Simulation summary

Within PET-OMat-S (machine-learned potential), CuPt-ordered Al0.5Ga0.5As is found to have a volume of 23.7 Å3/atom.
Within PBEsol, orthorhombic LiInSe2(010) surface (8.4 Å thin film) is found to have an electron affinity (EA) of 4.14 eV.
Within PBEsol, rhombohedral PtCu4(10-11) surface (R-3m, #166) (9.1 Å thin film) is found to have an average distance from each atom to its closest neighbor of 2.470 Å, a geometric slab thickness excluding atomic radii of 8.154 Å and a closest atom–atom distance of 2.414 Å.
tetragonal In3P2Sb(100) surface (I-4m2, #119) (10.8 Å thin film) was studied in PBEsol, where its surface energy γ equals 0.55 J m-2.
Within PET-OMat-S (machine-learned potential), monoclinic ordered HfSe0.75S1.25 (Cm, #8) (remark: doubtful: it includes the strain energy of another functional's geometry) is found to have an enthalpy of formation of -1.48 eV atom⁻¹.
Neutral antisite Te on the Ag sublattice (TeAg) in rhombohedral BiAgSeTe (R3m, #160) (28-atom supercell, elemental reference states) was studied in LDA, where its formation energy equals 0.96 eV.
Within LDA, trigonal FeCo2(11-20) surface (P-3m1, #164) (6.2 Å thin film) is found to have an average DOS within approximately ±0.2 eV of the Fermi level of 1.283 states/eV per atom, a spin polarisation in the vicinity of the Fermi level of -54.51 % and a maximum site-projected spin moment of 2.813 Bohr magnetons.
The (100) surface of T′-La2CuO4 (I4/mmm) (10.0 Å film) was studied in MACE-MPA-0 (machine-learned potential), where its surface energy γ equals 0.91 J m-2.
Within rev-vdW-DF2, a (010) film of RuTe2 (about 13 Å thick, with Se for the outermost Te) is found to have an ionization potential of 5.13 eV.
Within PBE, the (11-20) surface of CdZn4S5 (R3m) (3.8 Å film) is found to have an electron affinity (EA) of 2.86 eV.
A neutral Si vacancy (site 1 of 2) in SiO2 (P21) (36-atom cell, O-rich) was studied in TPSS (remark: doubtful: it includes the strain energy of another functional's geometry), where its formation energy equals 7.12 eV.
A free-standing 2D crystal of rhombohedral BiSbSe2Te (R3m, #160) (2 monolayers) was studied in PBE0@PBE, where its calculated band gap equals 1.46 eV. Experiment gives bulk BiSbSe2Te (tetradymite solid solution, R-3m) a band gap of 0.3 eV (77 K, scanning tunneling spectroscopy).
Within PBE+D3(BJ), rhombohedral Sb2SSeTe (R3m, #160) is found to have a volume of 26.9 Å3/atom.
Within HSE06@PBE, orthorhombic Li2SiO3(110) surface (Cmc21, #36) (4.7 Å thin film) is found to have an electron affinity (EA) of 1.47 eV.
HfZrO4 (Pban) was studied in LDA (remark: doubtful: it includes the strain energy of another functional's geometry), where its enthalpy of formation equals -3.93 eV atom⁻¹.
Within PBE, a (100)-cut slab of Pt2NiTe3 (~8 Å thick, indexed on the ordered crystal's axes) is found to have a calculated band gap of 0.00 eV.